{"compound": "Mg2SiO4 (magnesium orthosilicate)", "space_group": "P-3m1", "system": "+1% uniaxial strain along [0001]", "method": "MACE-MPA-0 (machine-learned potential)", "cell volume per atom [Å3/atom]": 10.9, "experimental value": "unstrained Mg2SiO4 (Pnma): volume = 10.37 Å³/atom (295 K, diffraction)"}